Calculated properties

Task: estimate the r2SCAN+SOC result for a (100)-oriented CaRuGa<sub>2</sub> surface (Pnma) (11.0 Å film).
Answer: specific surface energy 1.4 J m-2

Q: What does PET-OMat-S (machine-learned potential) give for Sc5Zn4Al (P4/mmm)?
A: The frequency of the lowest Γ-point optical mode (negative values denote imaginary frequencies) is 72.35 1/cm.

Q: What does SOGGA give for a (010)-oriented MgInBr<sub>3</sub> surface (Pnma) (3.9 Å film)?
A: The ionization potential is 6.2 eV.

Task: estimate the HSE06 hybrid DFT result for an Au dopant on a Pt site (next to 12 Pt) in Pt<sub>7</sub>Pd (Fm-3m) (1 in 28).
Answer: substitution energy 0.4 eV

Q: What does DFT (PBEsol) give for CuTaVO<sub>6</sub> (P1) (remark: not the ground state; doubtful: the cells may differ in a second way, such as a distortion that only some of them made, so their differences needn't come from the stated change)?
A: The mass density is 6.260 g cm⁻³.

Task: estimate the WC result for RuIr (P-3m1).
Answer: D(E) averaged from about 0.2 eV below to about 0.2 eV above E<sub>F</sub> 0.887 states/eV per atom and ⟨v<sub>F</sub>⟩ 5.148 10⁵ m/s

Task: estimate the r2SCAN meta-GGA result for Zr<sub>3</sub>O<sub>4</sub> (Fmmm).
Answer: cell length a 6.261 angstrom, b lattice parameter 6.302 angstrom, c lattice constant 8.792 angstrom, mass density 6.466 g cm⁻³, ⟨d<sub>NN</sub>⟩ 2.208 angstrom and mean separation ⟨d⟩ between zirconium and its 6 closest neighbors 2.222 angstrom

Task: estimate the HLE16 result for digallium pentatelluride (Cmc2<sub>1</sub>).
Answer: calculated lowest direct bandgap 1.198 eV
In the lab, Ga2Te5 (I4/m) shows a smallest direct gap of 1.36 eV (film, optical absorption corrected for scattering).

Task: estimate the HSE06 hybrid DFT result for Ga<sub>6</sub>PAs<sub>5</sub> (R3).
Answer: calculated largest gap near E<sub>F</sub> 1.571 eV and calculated HOMO-LUMO gap 1.571 eV

Task: estimate the HSE06 hybrid DFT result for a (110)-oriented MgScGa surface (F-43m) (9.0 Å film).
Answer: calculated E<sub>g</sub> 0.4 eV

Q: What does PET-OMAD-S (machine-learned potential) give for a neutral vacant Mo site in HfZrMoRh (P4mm) (32-atom cell, from the pure elements)?
A: The ΔE<sub>f</sub> is 1.4 eV.

Task: estimate the DFT-LDA result for a Mo dopant on a Fe site in Hf<sub>5</sub>FeSb<sub>2</sub> (C2/c) (1 in 4) (remark: doubtful: it includes the strain energy of another functional's geometry).
Answer: substitution energy 0.9 eV

Q: What does BEEF-vdW give for the (110) surface of Ti2Nb3N5 (I4/mmm) (8.6 Å film)?
A: The D(E) averaged from about 0.2 eV below to about 0.2 eV above E<sub>F</sub> is 0.457 states/eV per atom.

Q: What does PET-MAD-S 1.6 (machine-learned potential) give for Ir<sub>3</sub>Pt (R-3m)?
A: The cell volume per atom is 15 Å3/atom.

Task: estimate the DFT (PBEsol) result for ZnY<sub>2</sub>GeN<sub>4</sub> (Fmm2).
Answer: calculated E<sub>g</sub> 0.6 eV

Q: What does r2SCAN meta-GGA give for a Ta dopant on a Zr site in ZrPd<sub>2</sub>Cu (Pmmn) (1 in 8)?
A: The cell length a is 4.587 angstrom, the b lattice parameter is 5.551 angstrom, the c lattice constant is 4.841 angstrom, the average nearest-neighbor distance at the 12-coordinate dopant site is 2.759 angstrom and the per-atom volume change ΔV/V<sub>0</sub> is -0.847 %.

Task: estimate the HSE06 hybrid DFT result for Ag2Au6Al (Immm).
Answer: D(E) averaged from about 0.4 eV below to about 0.4 eV above E<sub>F</sub> 0.260 states/eV per atom

Task: estimate the vdW-DF-cx result for Zr<sub>5</sub>CSb<sub>3</sub> (P6<sub>3</sub>/mcm).
Answer: D(E) averaged from about 0.4 eV below to about 0.4 eV above E<sub>F</sub> 0.552 states/eV per atom

Task: estimate the HSE06 hybrid DFT result for the (110) surface of IrCo2Al (P4/mmm) (9.2 Å film).
Answer: calculated E<sub>g</sub> 0.0 eV

Task: estimate the HSE06 hybrid DFT result for a neutral Bi self-interstitial in ZnBi<sub>2</sub>O<sub>6</sub> (P-31m) (27-atom cell) (remark: doubtful: the cells may differ in a second way, such as a distortion that only some of them made, so their differences needn't come from the stated change).
Answer: calculated largest gap near E<sub>F</sub> 0.520 eV and calculated HOMO-LUMO gap 0.000 eV
When ZnBi2O6 (P42/mnm) is measured, the band gap is 1.8 eV (approximate, n-type conductor).

Task: estimate the r2SCAN+SOC result for Zr<sub>2</sub>Pt<sub>3</sub>Si<sub>4</sub> (Cmce).
Answer: D(E) averaged from about 0.4 eV below to about 0.4 eV above E<sub>F</sub> 0.326 states/eV per atom

Task: estimate the DFT (PBEsol) result for Pt substituting for Ag (next to 10 Ag and 2 Au) in Au2Ag7 (P-31m) (1 in 21) (remark: doubtful).
Answer: D(E) averaged from about 0.4 eV below to about 0.4 eV above E<sub>F</sub> 0.241 states/eV per atom

Q: What does HSE06 hybrid DFT give for a slab cut parallel to the (11-20) plane of magnesium carbodiimide (about 8 Å thick)?
A: The E<sub>vac</sub> − E<sub>CBM</sub> is 1.5 eV.

Q: What does HSE06 hybrid DFT give for a neutral La vacancy (site 1 of 2) in LaZnAl (Imm2) (24-atom cell) (remark: doubtful: the average over energy may be far from the value at the Fermi level itself, and can even change the other way)?
A: The D(E) averaged from about 0.4 eV below to about 0.4 eV above E<sub>F</sub> is 0.396 states/eV per atom.

Task: estimate the MGGAC result for the (010) surface of AuSbS2 (P-1) (11.6 Å film).
Answer: ionization potential 5.7 eV

Task: estimate the HSE06 hybrid DFT result for a Na dopant on a Ge site in CuAl2-type iron digermanide (1 in 16).
Answer: D(E) averaged from about 0.4 eV below to about 0.4 eV above E<sub>F</sub> 0.263 states/eV per atom, spin polarisation of the electronic states near the Fermi level 6.60 %, net spin magnetic moment per cell 17.39 μ_B and maximum spin magnetic moment on a single atom 2.667 μ_B

Task: estimate the r2SCAN meta-GGA result for a neutral vacant Sr site (4-fold site) in Sr<sub>6</sub>ZnBi<sub>2</sub> (P31m) (27-atom cell) (remark: doubtful: the average over energy may be far from the value at the Fermi level itself, and can even change the other way).
Answer: D(E) averaged from about 0.4 eV below to about 0.4 eV above E<sub>F</sub> 0.390 states/eV per atom

Task: estimate the r2SCAN meta-GGA result for a neutral vacant Cl site in RbCdInCl<sub>6</sub> (P312) (27-atom cell, from the pure elements).
Answer: ΔE<sub>f</sub> 3.2 eV

Q: What does DFT (PBEsol) give for lutetium orthoniobate (C2/m)?
A: The cell volume per atom is 15 Å3/atom.

Task: estimate the HLE17 result for a neutral vacant Mg site in Ba<sub>2</sub>MgSeO<sub>6</sub> (Fm-3m) (40-atom cell) (remark: doubtful: the moment doesn't fit the electron count, so bands are partly filled on this k-mesh).
Answer: net spin magnetic moment per cell 1.55 μ_B and maximum spin magnetic moment on a single atom 0.092 μ_B

Q: What does mBEEF give for Pt substituting for Ni in IrNi (R-3m) (1 in 16) (remark: doubtful: it includes the strain energy of another functional's geometry)?
A: The substitution energy is 0.1 eV.

Task: estimate the HSE06 hybrid DFT result for TaW3N4 (C2).
Answer: calculated E<sub>g</sub> 0.0 eV